Simulation summary

DFT-PBE gives LaRh2Sn2 [P4/nmm] a V/N of 22.2 Å³/atom.
r2SCAN+rVV10 predicts that RbPaSe3 (rubidium protactinium selenide) [P63/mmc, #194] has a V/N of 34.2 Å³/atom.
DFT-PBE gives orthorhombic perovskite VEuO3 a V/N of 11.5 Å³/atom.
DFT-r2SCAN predicts that EuIrZn2Sb (europium iridium zinc antimonide) [I4mm, #107] has a V/N of 21.2 Å³/atom.
DFT-r2SCAN gives KBiO2 [C2/c] a V/N of 19.1 Å³/atom. As measured, KBiO2 (C2/c) has a volume of 18.92 Å³/atom (diffraction).
r2SCAN+U gives MnTeO2F4 [P-1] a V/N of 13.8 Å³/atom.
r2SCAN+rVV10 predicts that Cu2OCl2 [Fddd] has a V/N of 17.0 Å³/atom. When it is measured, the volume is 17.32 Å³/atom (293 K, diffraction).
r2SCAN+U predicts that Fe2GeO4F [C2/c, #15] has a V/N of 12.5 Å³/atom.
r2SCAN+U predicts that CoFe3O6 (cobalt iron oxide) [Cm, #8] has a V/N of 10.9 Å³/atom.
r2SCAN+U gives CaCrF6 (calcium chromium fluoride) [R-3, #148] a V/N of 14.3 Å³/atom. Experimentally, it has a volume of 14.54 Å³/atom (diffraction).
r2SCAN+rVV10 predicts that Ba3Sn3O10H2 [Pm, #6] has a V/N of 13.4 Å³/atom.
r2SCAN+D4 predicts that P8O17 [P1, #1] has a V/N of 13.4 Å³/atom.
DFT-HSE06 predicts that RbSrTaO4 (rubidium strontium tantalum oxide) [P4/nmm, #129] has a V/N of 15.6 Å³/atom.
DFT-PBE predicts that ThTc2Si2 [I4/mmm] has a V/N of 17.9 Å³/atom.
DFT-r2SCAN predicts that intermetallic SrNi [Cmcm, #63] has a V/N of 25.8 Å³/atom.
DFT-PBE gives Ta6Ni5B4 [Imm2] a V/N of 12.1 Å³/atom.